LaCuIn (P-62m): calculated and measured properties

Lattice constant a
- calculated, DFT (r2SCAN): 7.593 Å
- measured: 7.55 Å (X-ray diffraction)

Lattice constant c
- calculated, DFT (r2SCAN): 4.243 Å
- measured: 4.28 Å (X-ray diffraction)